C2H10ClN2O2P (P21): theory against experiment

Volume
- expt.: 8.80 Å³/atom (150 K, diffraction)
- calculated, r2SCAN+rVV10: 8.54 Å³/atom